Computed values

Crystal	Symmetry	Case	Method	Atomic volume [Å³ per atom]	experimental value
Al5P2As2Bi	R3m	-	DFT (r2SCAN)	23.5	-
TiPdCuIn	F-43m	-	hybrid DFT (HSE06)	15.7	-
Mg2Y2Au2AgZn	P-4m2	-	DFT (r2SCAN)	20.4	-
diamond (carbon)	-	-	DFT (LDA)	5.5	volume 5.67 Å³/atom (323 K, diffraction)
YAu2Si2	I4/mmm	-	DFT (LDA)	17.6	-
MgIr2Sn2	P-3m1	+0.75% isotropic strain within the (11-20) plane	PET-OMat-S (machine-learned potential)	19.5	-
AcLaTl2Se2S2	P2/m	-	HSE12s	32.1	-
Fr2LuAgBr6	Fm-3m	-1.5% uniaxial strain parallel to [110]	PET-MAD-S 1.6 (machine-learned potential)	35.0	-
Cs5Rb3Te4	Pm	-	DFT (PBEsol)	48.3	-
PbAg2Se2	I4/mmm	-	MS0	22.8	-
TaPt	Pmma	-	SG4	15.9	-
PdNiSn	P4/nmm	-	SevenNet-l3i5 (machine-learned potential)	16.3	-
Y2CuZnP2O2	P-4m2	-	BEEF-vdW	16.3	-
Ga2SbTe2Se2	Cm	-	DFT (r2SCAN)	30.2	-
CsMgN3O6	R3	-	DFT (LDA)	12.4	-
Ga2SeS	Cm	-	rev-vdW-DF2	23.0	-